{"formula": "triclinic AsNaNiO4", "sg": "P-1, no. 2", "case": "neutral oxygen self-interstitial (O_i), simulation box of 42 atoms", "xc": "HSE06", "calculated widest band gap in the vicinity of the Fermi level [eV]": 4.146, "calculated HOMO-LUMO gap [eV]": 4.146, "net μ_spin per cell [Bohr magnetons]": 12, "max. atomic spin moment ms [Bohr magnetons]": 1.759}
{"formula": "trigonal MgO3Zn2", "sg": "P3m1, no. 156", "case": "gallium atom occupying a zinc lattice site (Ga_Zn) (site 4 of 4), 1 in every 16 substituted", "xc": "r2SCAN+rVV10", "calculated widest band gap in the vicinity of the Fermi level [eV]": 1.307, "calculated HOMO-LUMO gap [eV]": 0.000, "observed": "MgO3Zn2 (alloy, P63mc): band gap 3.99 eV (film, optical transmission)"}
{"formula": "orthorhombic AsCdPSi", "sg": "I2_12_12_1, no. 24", "case": "tin atom occupying a silicon lattice site (Sn_Si), 1 in every 10 substituted", "xc": "DD-RSH-CAM", "calculated widest band gap in the vicinity of the Fermi level [eV]": 1.776, "calculated HOMO-LUMO gap [eV]": 1.776}
{"formula": "Li2TaNbO6", "sg": "P4mm", "case": "W substituting for Nb, 1 in 4", "xc": "PBEsol", "calculated widest band gap in the vicinity of the Fermi level [eV]": 1.792, "calculated HOMO-LUMO gap [eV]": 0.000}
{"formula": "orthorhombic lanthanum orthotantalate", "sg": "Cmc2_1, no. 36", "case": "hydrogen atom occupying an oxygen lattice site (H_O) (site 3 of 4), 1 in every 16 substituted", "xc": "HSE06", "calculated widest band gap in the vicinity of the Fermi level [eV]": 4.210, "calculated HOMO-LUMO gap [eV]": 0.000}
{"formula": "ferroelectric LiNbO3", "sg": "R3c", "case": "Si substituting for Li, 25% Si", "xc": "LDA", "remark": "doubtful: the moment doesn't fit the electron count, so bands are partly filled on this k-mesh", "calculated widest band gap in the vicinity of the Fermi level [eV]": 3.283, "calculated HOMO-LUMO gap [eV]": 0.000, "observed": "undoped LiNbO3 (trigonal, R3c): band gap 4.2 eV (single crystal)"}
{"formula": "rhombohedral Al4Ga3InP8", "sg": "R3m, no. 160", "case": "lead atom occupying an aluminum lattice site (Pb_Al) (site 2 of 4), 1 in every 12 substituted", "xc": "r²SCAN", "calculated widest band gap in the vicinity of the Fermi level [eV]": 0.722, "calculated HOMO-LUMO gap [eV]": 0.000}
{"formula": "orthorhombic Cd6SSe2Te3", "sg": "C222, no. 21", "case": "neutral missing selenium atom (V_Se), simulation box of 24 atoms", "xc": "HSE06", "calculated widest band gap in the vicinity of the Fermi level [eV]": 1.530, "calculated HOMO-LUMO gap [eV]": 1.530}
{"formula": "rhombohedral BrCsO3", "sg": "R3m, no. 160", "xc": "r²SCAN", "calculated widest band gap in the vicinity of the Fermi level [eV]": 4.594, "calculated HOMO-LUMO gap [eV]": 4.594}
{"formula": "cubic monocalcium silicate perovskite", "case": "iron atom occupying a silicon lattice site (Fe_Si), 1 in every 8 substituted", "xc": "HLE16", "remark": "doubtful", "calculated widest band gap in the vicinity of the Fermi level [eV]": 1.775}
{"formula": "monoclinic Pb3SSeTe", "sg": "C2/m, no. 12", "xc": "HSE06", "calculated widest band gap in the vicinity of the Fermi level [eV]": 0.781, "calculated HOMO-LUMO gap [eV]": 0.781}
{"formula": "rhombohedral CrGaO6V2", "sg": "R3, no. 146", "case": "lead atom occupying a vanadium lattice site (Pb_V) (site 1 of 2), 1 in every 8 substituted", "xc": "r2SCAN+rVV10", "calculated widest band gap in the vicinity of the Fermi level [eV]": 0.470, "calculated HOMO-LUMO gap [eV]": 0.085}
{"formula": "orthorhombic Ag3PSe4", "sg": "Pmn2_1, no. 31", "case": "gold atom occupying a silver lattice site (Au_Ag) (site 1 of 2), doped with 16.7% gold", "xc": "BLYP", "calculated widest band gap in the vicinity of the Fermi level [eV]": 0.320, "calculated HOMO-LUMO gap [eV]": 0.320}
{"formula": "perovskite O3TiY", "sg": "Pnma, no. 62", "case": "platinum atom occupying a titanium lattice site (Pt_Ti), 1 in every 8 substituted", "xc": "HSE12s", "remark": "doubtful: the moment doesn't fit the electron count, so bands are partly filled on this k-mesh", "calculated widest band gap in the vicinity of the Fermi level [eV]": 1.204, "calculated HOMO-LUMO gap [eV]": 0.000, "net μ_spin per cell [Bohr magnetons]": 5, "max. atomic spin moment ms [Bohr magnetons]": 0.749, "observed": "undoped O3TiY (orthorhombic perovskite, Pnma): band gap 1.0 eV (Mott gap)"}
{"formula": "triclinic ordered GaTe0.125Se0.875", "sg": "P1, no. 1", "case": "chlorine atom occupying a selenium lattice site (Cl_Se) (site 3 of 7), 1 in every 14 substituted", "xc": "HISS", "calculated widest band gap in the vicinity of the Fermi level [eV]": 0.419, "calculated HOMO-LUMO gap [eV]": 0.000}
{"formula": "monoclinic tristrontium tungstate", "sg": "P2_1/c, no. 14", "case": "magnesium atom occupying a strontium lattice site (Mg_Sr) (8-fold site), doped with 8.33% magnesium", "xc": "HSE06", "calculated widest band gap in the vicinity of the Fermi level [eV]": 4.650, "calculated HOMO-LUMO gap [eV]": 4.650}
{"formula": "monoclinic Cu2S3Si", "case": "iron atom occupying a silicon lattice site (Fe_Si), 1 in every 6 substituted", "xc": "r²SCAN", "calculated widest band gap in the vicinity of the Fermi level [eV]": 0.412, "calculated HOMO-LUMO gap [eV]": 0.000, "observed": "undoped Cu2S3Si (Cc): band gap 2.56 eV (powder)"}
{"formula": "triclinic Ga8S4SeTe3", "sg": "P1, no. 1", "case": "neutral tellurium self-interstitial (Te_i), simulation box of 32 atoms", "xc": "B1WC", "calculated widest band gap in the vicinity of the Fermi level [eV]": 1.372, "calculated HOMO-LUMO gap [eV]": 1.372}
{"formula": "pseudobrookite magnesium dititanate", "case": "vanadium atom occupying a magnesium lattice site, 1 in every 6 substituted", "xc": "PBEsol", "remark": "doubtful: the moment doesn't fit the electron count, so bands are partly filled on this k-mesh", "calculated widest band gap in the vicinity of the Fermi level [eV]": 2.560, "calculated HOMO-LUMO gap [eV]": 0.000, "observed": "undoped MgTi2O5 (pseudobrookite, Cmcm): band gap 3.4 eV"}
{"formula": "Ba4SSe3", "sg": "R-3m", "case": "neutral Se-on-S antisite, 32-atom cell", "xc": "HSE06", "calculated widest band gap in the vicinity of the Fermi level [eV]": 2.848, "calculated HOMO-LUMO gap [eV]": 2.848}
{"formula": "2H-gallium monoarsenide", "case": "molybdenum atom occupying a gallium lattice site (Mo_Ga), 1 in every 18 substituted", "xc": "r²SCAN", "calculated widest band gap in the vicinity of the Fermi level [eV]": 0.326, "calculated HOMO-LUMO gap [eV]": 0.000, "observed": "undoped GaAs (zincblende, F-43m): band gap 1.42 eV (297 K, earlier measurement quoted from literature)"}
{"formula": "orthorhombic CoNi2Rb2S4", "sg": "Fmmm, no. 69", "case": "neutral missing cobalt atom (V_Co), simulation box of 36 atoms", "xc": "HSE06", "remark": "doubtful", "calculated widest band gap in the vicinity of the Fermi level [eV]": 0.708}
{"formula": "monoclinic Cd2HgTe5Zn2", "sg": "Cm, no. 8", "case": "neutral missing cadmium atom (V_Cd) (site 2 of 2), simulation box of 30 atoms", "xc": "optB86b-vdW", "calculated widest band gap in the vicinity of the Fermi level [eV]": 0.229, "calculated HOMO-LUMO gap [eV]": 0.000}
{"formula": "Ca6Sn2O", "sg": "P-3m1", "xc": "HISS+SOC", "remark": "doubtful", "calculated widest band gap in the vicinity of the Fermi level [eV]": 0.320, "calculated HOMO-LUMO gap [eV]": 0.320}